DFT results

Sn3Ge3N8 (space group R3) was studied in SevenNet-l3i5 (machine-learned potential), where its softest optical mode frequency at q = 0 (negative if unstable) equals 89.46 cm^-1.
V2O5 (space group R-3m) was studied in PBEsol (remark: doubtful: it relaxed to a cell whose proportions differ from the given one's by over 8%), where its volume equals 15 Å³ per atom. Measurements on V2O5 (Pmmn) find a volume of 12.65 Å³/atom (diffraction).
PbSnCu6 (space group Pmm2) was studied in PET-MAD-S 1.6 (machine-learned potential), where its Hill-averaged shear modulus G_H equals 33.97 GPa, its VRH Young's modulus equals 91.30 GPa, its VRH Poisson's ratio equals 0.344, its isotropic aggregate V_P equals 3.775 km/s, its isotropic aggregate V_S equals 1.843 km/s and its θ_D^el equals 251.7 K.
AsSe (space group Fm-3m) was studied in PBEsol (remark: doubtful), where its N(E) within ~0.2 eV of E_F equals 0.642 states/eV per atom and its average electron speed at the Fermi level equals 12.81 10⁵ m/s.
Within PW91, Al2InPAs2 (space group I-4m2) (external pressure of 1 GPa) is found to have a volume of 24 Å³ per atom.
Within LDA, GaFe2As (space group P21) (+1% biaxial strain parallel to (001)) is found to have a N(E) within ~0.2 eV of E_F of 1.141 states/eV per atom, a strain energy of 2.189 meV per atom and a mean in-plane stress (negative in compression) of 2.920 GPa.
NbTiN2 (space group Pmm2) was studied in r2SCAN, where its heat of formation equals -1.5 eV atom⁻¹.
alpha-FeSi2 (+1.5% [100] uniaxial strain, lateral dimensions fixed) was studied in PET-OMat-S (machine-learned potential) (remark: without LO-TO splitting), where its maximum zone-center phonon frequency (no LO-TO splitting) equals 522 cm^-1.
Al2NiCu3Ag2 (space group R3m) (external pressure of 3 GPa) was studied in r2SCAN, where its N(E) within ~0.2 eV of E_F equals 0.300 states/eV per atom.
Within LDA, costibite CoSbS (space group Pmn21) (external pressure of 2.5 GPa) is found to have a N(E) within ~0.2 eV of E_F of 0.173 states/eV per atom.
Sn8AuCo (space group C222) was studied in PBEsol, where its N(E) within ~0.2 eV of E_F equals 0.413 states/eV per atom.
Within PBE, Bi2CuMgSr (space group P3m1) is found to have a N(E) within ~0.2 eV of E_F of 0.463 states/eV per atom.
Within PET-OMAD-S+D3(BJ) (machine-learned potential), AlGaAs2 (space group P-4m2) (lattice parameters set to GaAlP2 values) is found to have an elastic tensor component C44 of 49.54 GPa.
Within PBE0, WMo3Se8 (space group P-6m2) (+1.5% shear strain between [0001] and [11-20]) is found to have a calculated energy gap of 1.9 eV.
Within HSE06, SrBF4I (space group F-43m) is found to have a calculated minimum direct energy gap of 5.877 eV.
Within PBE, SbInS2Te (space group Imm2) (remark: doubtful: the gap is so narrow that the bands may be inverted) is found to have an electron band mass of 0.58 m0.
Within PBE, WHfC (space group P3m1) is found to have a heat of formation of -0.5 eV atom⁻¹.
Al5Mo3 (space group P4/mmm) (under +3% shear between [110] and [001]) was studied in EAM (force field), where its strain energy equals 1.425 meV per atom and its τ_shear equals 0.883 GPa.
Within PBE, VZnNa2O4 (space group P-6m2) is found to have a N(E) within ~0.2 eV of E_F of 0.159 states/eV per atom.
Within PBEsol, Al2PdLi (space group Fm-3m) is found to have a lattice constant a of 6.048 Å, a crystal density of 5.024 g/cm³ and an average nearest-neighbor distance of 2.619 Å. When it is measured, a = 6.046 Å (diffraction).
Within r2SCAN, TiHfSi2 (space group P21/m) (+3% biaxial strain parallel to (100)) is found to have a N(E) within ~0.2 eV of E_F of 0.273 states/eV per atom.
Within PBEsol, cubic perovskite TaKO3 is found to have a heat of formation of -2.8 eV atom⁻¹. In the lab, it shows a formation enthalpy of -1408 kJ/mol (perovskite, powder, calorimetry).
Within rev-vdW-DF2, Mo5S4Se6 (space group P-3m1) (lattice parameters set to Sn5S4Se6 values) is found to have an average nearest-neighbor distance of 2.587 Å and a ⟨d⟩ from the Mo site to its 6 NNs of 2.598 Å.
MgSrGe (space group F-43m) was studied in LDA (remark: doubtful), where its directional harmonic mean hole mass ⟨1/m_h*⟩⁻¹ equals 0.510 m0.